DFT results

Task: estimate the DFT-PBEsol result for iron platinum (space group Pm3̄m, #221) (remark: not the ground state).
Answer: formation energy -0.01 eV per atom
Experimentally, FePt (P4/mmm) has a formation enthalpy of -45.9 kJ/mol (give or take 0.02).

Task: estimate the PW91 result for GeSb₂S₄ (space group R3m, #160) (remark: doubtful: it includes the strain energy of another functional's geometry).
Answer: formation energy -0.19 eV per atom

Q: What does MACE-MPA-0 (machine-learned potential) give for Fe2CoMn (space group P4/mmm)?
A: The formation energy is 0.05 eV per atom.

Q: What does SevenNet-0 (machine-learned potential) give for IrO2 (space group Pa-3)?
A: The formation energy is -0.71 eV per atom.
In the lab, IrO2 (P42/mnm) shows a formation enthalpy of -57.4 kcal/mol, or -0.83 eV/atom (298 K).

Q: What does PET-OMat-S (machine-learned potential) give for SnSi₂ (space group I4/mmm, #139)?
A: The formation energy is 0.39 eV per atom.

Task: estimate the DFT (r2SCAN) result for Si₄CSn₃ (space group Pm, #6).
Answer: formation energy 0.33 eV per atom

Task: estimate the DFT (LDA) result for TlGaSeTe (space group R3m) (remark: doubtful: it includes the strain energy of another functional's geometry).
Answer: formation energy -0.19 eV per atom

Q: What does DFT-PBEsol give for CaSi2 (space group Pnma)?
A: The formation energy is -0.33 eV per atom.
As measured, CaSi2 (R-3m) has a formation enthalpy of -151.04 kJ/mol, or -0.52181 eV/atom.

Task: estimate the BLYP result for hafnia (space group C2/m, #12) (remark: doubtful: it includes the strain energy of another functional's geometry).
Answer: formation energy -3.76 eV per atom
Experimentally, HfO2 (phase not stated) has a formation enthalpy of -1113 kJ/mol (298 K).

Task: estimate the optB88-vdW result for Tl₂BC₂ (space group I4/mmm, #139) (remark: doubtful: it includes the strain energy of another functional's geometry).
Answer: formation energy 1.09 eV per atom

Task: estimate the DFT-PBEsol result for Mg₂Co₃Fe₃C₂ (space group P4̄m2, #115).
Answer: formation energy -0.07 eV per atom

Task: estimate the DFT (r2SCAN) result for potassium phosphide (space group P6₃/mmc, #194).
Answer: formation energy -0.34 eV per atom

Q: What does RPBE give for HfZr₃Ti₂N₆ (space group Cm, #8) (remark: doubtful: it includes the strain energy of another functional's geometry)?
A: The formation energy is -1.74 eV per atom.

Task: estimate the DFT-PBEsol result for TaNbN2 (space group P3m1) (remark: doubtful: it includes the strain energy of another functional's geometry).
Answer: formation energy -0.91 eV per atom

Q: What does DFT-PBE give for Ga₄AlP₅ (space group Cm, #8)?
A: The formation energy is -0.46 eV per atom.

Q: What does PBEsol+D3(BJ) give for wurtzite BeO (space group P63mc)?
A: The formation energy is -2.86 eV per atom.
When BeO (P63mc) is measured, the formation enthalpy is -609.4 kJ/mol, or -3.158 eV/atom (bromellite, 298.15 K).

Q: What does PBE+D3(BJ) give for aluminium chloride (space group R3̄c, #167) (remark: doubtful: it includes the strain energy of another functional's geometry)?
A: The formation energy is -1.51 eV per atom.
In experiments on AlCl3 (C2/m), the formation enthalpy is -705.8 kJ/mol, or -1.829 eV/atom (298 K).

Q: What does DFT (LDA) give for WHfMo₂S₈ (space group P6̄m2, #187) (remark: doubtful: it includes the strain energy of another functional's geometry)?
A: The formation energy is -1.12 eV per atom.

Task: estimate the DFT-PBEsol result for AlAsS4 (space group Cmmm).
Answer: formation energy -0.25 eV per atom

Q: What does DFT-PBE give for Ba₂CdGeO₅ (space group Pmm2, #25)?
A: The formation energy is -1.83 eV per atom.

Q: What does DFT (LDA) give for Ti₆GaAl₅ (space group C2/m, #12) (remark: doubtful: it includes the strain energy of another functional's geometry)?
A: The formation energy is -0.46 eV per atom.

Q: What does SevenNet-0 (machine-learned potential) give for MgHgSeTe (space group P3m1, #156)?
A: The formation energy is -0.58 eV per atom.

Q: What does SevenNet-l3i5 (machine-learned potential) give for CTi₃O₈ (space group P3m1, #156)?
A: The formation energy is -2.43 eV per atom.

Task: estimate the optB88-vdW result for GaSbP₂ (space group P4̄m2, #115).
Answer: formation energy 0.14 eV per atom

Task: estimate the DFT-PBE result for KLi₂AuO₂ (space group Imm2, #44).
Answer: formation energy -1.00 eV per atom

Q: What does MS2 give for PbCdSe₂ (space group Cm, #8) (remark: doubtful: it includes the strain energy of another functional's geometry)?
A: The formation energy is -0.49 eV per atom.

Task: estimate the vdW-DF2 result for Ti8O13 (space group R-3).
Answer: formation energy -3.33 eV per atom

Q: What does DFT-PBEsol give for Ca₂NiWO₆ (space group Fm3̄m, #225)?
A: The formation energy is -2.31 eV per atom.

Task: estimate the DFT-PBE result for TaNbCo₄ (space group P6̄m2, #187) (ferromagnetically ordered).
Answer: formation energy -0.19 eV per atom

Task: estimate the PET-OMat-S (machine-learned potential) result for Ga5YN6 (space group Cm).
Answer: formation energy -0.61 eV per atom

Task: estimate the DFT-PBEsol result for Au₂PdSn₂Sb (space group P4̄m2, #115).
Answer: formation energy -0.07 eV per atom

Task: estimate the PBE+D3(BJ) result for Ta2SnS6 (space group C2/m).
Answer: formation energy -0.88 eV per atom